wurtzite CdSe in P63mc, +3% uniaxial strain along [11-20]; DFT (LDA); theoretical energy gap 0.41 eV; vs experimental value: unstrained CdSe (α, P63mc): band gap 1.74 eV (298 K)
xenotime yttrium orthophosphate; HSE06@PBE; theoretical energy gap 8.09 eV; vs experimental value: optical gap 8.55 eV (powder, 7 K, exciton peak in VUV luminescence excitation spectrum)
tetragonal SrPbHf2O6 in P4/mmm; DFT (LDA); theoretical energy gap 3.31 eV
D022 TiAl3 in I4/mmm, at 1.5 GPa; DFT-PBEsol; theoretical energy gap 0.00 eV; vs experimental value: TiAl3 (phase not stated) at ambient pressure: band gap 0 eV (metallic, no gap)
orthorhombic germanium diselenide in Ibam, at the lattice parameters of SiSe2; HSE06@PBE; theoretical energy gap 1.61 eV; vs experimental value: unstrained GeSe2 (P21/c): band gap 2.74 eV (at an unstated temperature)
AsCl5 in P21/c; optB88-vdW; theoretical energy gap 0.96 eV
Y2InGa3N6 in P31m; HSE06@PBE; theoretical energy gap 2.08 eV
Co2HfGa2 in I4/mmm; r2SCAN+rVV10; theoretical energy gap 0.00 eV